At the HSE06 level, hexagonal Ti<sub>3</sub>Si<sub>3</sub>N<sub>8</sub> [P-6] shows a theoretical smallest direct gap of 3.328 eV.
At the PET-OMat-S (machine-learned potential) level, cubic FeRu [Pm-3m] shows a formation energy of 0.17 eV/atom.
At the LDA level, cubic AlCu [Pm-3m] shows a density of states within about 0.2 eV of the Fermi level of 0.303 states/eV per atom and an energy relative to the C2/m structure of 85.74 meV/atom.
At the PBEsol level, trigonal Si<sub>6</sub>Ge<sub>5</sub>Sn [P3m1] shows a formation energy of 0.06 eV/atom.
According to PBE, hexagonal ZnIn [P-6m2] has a density of 6.722 g/cm³, a mean distance to the nearest neighbour of 2.938 Å, a lattice constant a of 3.449 Å, a lattice constant c of 4.321 Å and a mean distance from the Zn site to its 12 nearest neighbours of 3.194 Å.
According to MACE-MPA-0 (machine-learned potential), hexagonal InScSe<sub>3</sub> [P6<sub>3</sub>/mmc] has a volume of 27.3 Å³/atom.
At the RPBE level, tetragonal BaMgAsCl [P4/nmm] (remark: without LO-TO splitting) shows a highest zone-center phonon frequency of 303 cm-1.
At the PBE+D3 level, orthorhombic ordered Sn<sub>0.25</sub>Si<sub>0.75</sub>O<sub>2</sub> [Immm] shows a mean electron effective mass of 0.35 m_e.
At the PET-OMat-S (machine-learned potential) level, RhCo4Ni [Cm] shows a formation energy of 0.02 eV/atom.
According to EAM (force field), fcc Ti has a shear modulus (Hill average) of 34.05 GPa, a Young's modulus (Hill average) of 91.60 GPa, an elastic constant C11 of 120.0 GPa, an elastic constant C12 of 87.88 GPa, an elastic constant C44 of 56.03 GPa and a Poisson's ratio (Hill average) of 0.345. In experiments on Ti (P63/mmc), the shear modulus is 43.8 GPa (293 K), the Young's modulus is 110 GPa (annealed) and the Poisson's ratio is 0.32 (298 K).
According to PBE, a sheet of InSe has an ionization energy of 5.94 eV.
According to r2SCAN, hexagonal Ti<sub>3</sub>Pt<sub>3</sub>GeSi<sub>2</sub> [P-62m] (+2% biaxial strain parallel to (0001)) has an energy relative to the unstrained cell of 10.20 meV/atom and a mean in-plane stress, positive in tension of 5.211 GPa.
According to r2SCAN, Pb4SSeTe2 [P3m1] has a density of 6.313 g/cm³, a mean distance to the nearest neighbour of 2.967 Å, a lattice constant a of 5.317 Å, a lattice constant c of 25.68 Å and a mean distance from the Pb site to its 4 nearest neighbours of 3.056 Å.
According to MACE-MPA-0 (machine-learned potential), cubic MnPtAgSn [F-43m] has a formation energy of -0.16 eV/atom.
According to GFN1-xTB (tight binding), w-BN [P6<sub>3</sub>mc] (-1% biaxial strain parallel to (10-10)) has a volume of 5.8 Å³/atom. In the lab, unstrained BN (F-43m) shows a volume of 5.91 Å³/atom (diffraction).
According to PBEsol, rhombohedral KLaO<sub>2</sub> [R-3m] (remark: doubtful) has a hole mass (harmonic mean over directions) of 1.341 m_e.
At the MACE-MPA-0+D3(BJ) (machine-learned potential) level, trigonal ordered AlTe<sub>0.5</sub>Se<sub>0.25</sub>S<sub>0.25</sub> [P3m1] shows a volume of 26.4 Å³/atom.
At the PBE level, rhombohedral PbZnSeTe [R3m] shows a theoretical smallest direct gap of 0.875 eV.
At the r²SCAN+D3(BJ) level, orthorhombic Li<sub>4</sub>SiO<sub>4</sub> [Cmcm] shows a hole mass (harmonic mean over directions) of 2.671 m_e.
According to revPBE, h-ZrRuP [P-62m] has a volume of 15.5 Å³/atom.
At the PBEsol level, tetragonal W<sub>7</sub>Nb [P-4m2] shows a volume of 16.1 Å³/atom.
According to rVV10, orthorhombic SnO [Pmn2<sub>1</sub>] has a formation energy of -1.37 eV/atom. In experiments on SnO (P4/nmm), the formation enthalpy is -285.8 kJ/mol, or -1.481 eV/atom (298 K).
According to MACE-MPA-0 (machine-learned potential), InB3N4 [Amm2] (remark: doubtful: it includes the strain energy of another functional's geometry) has a formation energy of -0.16 eV/atom.
At the LDA level, trigonal ordered Hf<sub>0.5</sub>Zr<sub>0.5</sub>Se<sub>2</sub> [P-3m1] shows a volume of 23.3 Å³/atom.